Calculated properties

## Pb4 Sn3 Te7 (space group C2/m), +1% uniaxial strain along [100]
DFT-PBE results
longest Te bond length in the first coordination shell: 3.312 angstrom
mean lateral strain ε_lat: -0.130 %

## PdCo3Si4 (space group Pm)
PET-OMat-S (machine-learned potential) results
remark: without LO-TO splitting
top zone-centre optical mode: 437 1/cm

## Be3 Mg1 O4 (space group I-42m), -0.5% biaxial strain in the (100) plane
DFT-r2SCAN results
c-axis lattice parameter: 7.760 angstrom
ρ: 3.036 g/cm³
mean nearest-neighbor separation: 1.690 angstrom
min. O–1NN distance: 1.651 angstrom
longest O bond length in the first coordination shell: 1.687 angstrom
relative change in the (100) interplanar spacing: 0.491 %

## Ba1 Eu1 O6 Zr2 (space group P4/mmm)
PBE+U results
cell length a: 4.201 angstrom
c-axis lattice parameter: 8.400 angstrom

## C1 Ge3 (space group P2_1/m)
AM05 results
density of electronic states g(E) within roughly 0.2 eV on either side of the Fermi level: 0.165 states/eV per atom

## Zr3Si3N8 (space group R3)
PET-OMAD-S (machine-learned potential) results
volume per atom: 11.6 Å3/atom

## ordered BaZr0.5Ti0.5O3 (space group Fm-3m), at 5 GPa
PET-OMat-S+D3(BJ) (machine-learned potential) results
volume per atom: 13.4 Å3/atom

## wurtzite indium monoarsenide (space group P6_3mc), +3% biaxial strain in the (0001) plane
DFT-PBE results
remark: without LO-TO splitting
top zone-centre optical mode: 194 1/cm
lab value: InAs (P63mc): highest zone-centre phonon = 217.2 cm⁻¹ (nanostructure, 78 K, Raman scattering)

## beta-quartz silicon(IV) oxide, +2% biaxial strain in the (0001) plane, other dimensions held
GLLB-SC results
electron band mass: 0.55 mₑ
lab value: SiO2 (amorphous): electron mass = 0.5 m_e (film, tunnelling effective mass, thermally grown thin oxide, Fowler-Nordheim tunnelling)

## Hf3 Mo1 N4 (space group Pmn2_1), +0.8% uniaxial strain along [001]
DFT (LDA) results
volume per atom: 11.0 Å3/atom

## YAl6InN8 (space group C2/m), at 12 GPa
DFT-PBE results
volume per atom: 9.6 Å3/atom

## ordered InTe0.25Se0.25S0.5, two-dimensional (2D) nanosheet, -2% uniaxial strain in its plane, at right angles to a shortest lattice vector
DFT-PBEsol results
electron band mass: 0.21 mₑ

## ordered Si0.5Ge0.5 (space group P6_3/mmc)
GFN1-xTB (tight binding) results
density of electronic states g(E) within roughly 0.2 eV on either side of the Fermi level: 0.495 states/eV per atom
average Fermi velocity: 6.308 10⁵ m/s
relative energy vs. the P3m1 polymorph: 368.5 meV per atom

## Fe1 La2 O4 (space group I4/mmm)
DFT (LDA) results
net magnetization: 0.38 Bohr magnetons per atom

## AlB2-type scandium diboride (space group P6/mmm), -1.5% uniaxial strain along [1-100], other dimensions held
MACE-MPA-0 (machine-learned potential) results
remark: without LO-TO splitting
top zone-centre optical mode: 770 1/cm

## Al1 Ga1 In1 Sb3 (space group Cm), started as Cm (form 2)
RPBE results
remark: doubtful: it includes the strain energy of another functional's geometry
E_form: -0.16 eV atom⁻¹

## Ge1 S1 Se7 Zr3, two-dimensional (2D) nanosheet
PW91 results
remark: doubtful
E_vac − E_CBM: 5.79 eV

## Br1 Cl2 Cs3 (space group Immm), -3.6% uniaxial strain along [100]
DFT-PBEsol results
electron band mass: 0.39 mₑ

## Re1 Se4 W1, two-dimensional (2D) nanosheet
optB88-vdW results
work function Φ: 4.43 eV

## willemite-II trisilicon tetranitride
r2SCAN+D4 results
calculated minimum direct energy gap: 4.942 eV
lab value: Si3N4 (Fd-3m): band gap = 4.85 eV (powder, soft X-ray emission and absorption)

## SrAl2NbO6 (space group R32)
MACE-MPA-0 (machine-learned potential) results
volume per atom: 10.5 Å3/atom

## Ge1 Ni3 Pt1 Si3 (space group Pm), -3% uniaxial strain along [100]
DFT-PBEsol results
density of electronic states g(E) within roughly 0.2 eV on either side of the Fermi level: 0.320 states/eV per atom
longitudinal stress in uniaxial tension (+) or compression (−): -5.662 GPa

## Mn2 Sn1 V1 (space group Ama2)
DFT-PBE results
remark: doubtful
cell length a: 4.389 angstrom
b-axis length: 9.728 angstrom
c-axis lattice parameter: 5.484 angstrom
ρ: 7.931 g/cm³
mean nearest-neighbor separation: 2.469 angstrom

## ordered CsPbCl1.5Br1.5 (space group P-4m2), +1% biaxial strain in the (001) plane
DFT-HSE06 results
calculated minimum direct energy gap: 2.763 eV
lab value: unstrained CsPbCl1.5Br1.5 (alloy, Pnma): band gap = 2.72 eV